Within HSE06@PBE, Mg2SiO4 (Fd-3m) (at 7.5 GPa) is found to have a theoretical E$_{g}$ of 7.37 eV. In the lab, Mg2SiO4 (forsterite, Pnma) at ambient pressure shows a band gap of 8.7 eV (300 K, normal-incidence specular reflectance).

zinc-blende AlAs (-3% uniaxial strain along [111]) was studied in GFN1-xTB (tight binding), where its volume equals 21.4 Å³/atom. Measurements on unstrained AlAs (F-43m) find a volume of 22.67 Å³/atom (diffraction).

Within DFT (PBEsol), AlScIn2N4 (I-4m2) is found to have a hole effective mass m$_{h}$* harmonically averaged over directions of 0.817 m₀.

VW3 (Fm-3m) was studied in DFT (PBEsol), where its formation enthalpy equals -0.09 eV per atom.

trigonal Y$_{2}$InN$_{3}$ (P-3m1) (on the lattice of Sc2InN3) was studied in optB88-vdW, where its m$_{e}$* equals 0.39 m₀.

Within DFT (PBEsol), cubic Ca$_{3}$NSb (Pm-3m) is found to have an a of 4.811 angstrom, a crystal density of 3.818 g/cc, an average nearest-neighbor distance of 2.605 angstrom, a d$_{min}$(Ca–first shell) of 2.405 angstrom and a largest Ca–ligand distance in the first coordination shell of 2.405 angstrom. Experiment gives it a = 4.854 Å (powder X-ray diffraction).

cubic Rb$_{2}$Te was studied in DFT (PBEsol), where its theoretical minimum direct band gap equals 2.140 eV.

Within DFT (LDA), ε-TiH2 (I4/mmm) (at 12 GPa) (remark: without LO-TO splitting) is found to have a top zone-centre optical mode of 1487 1/cm.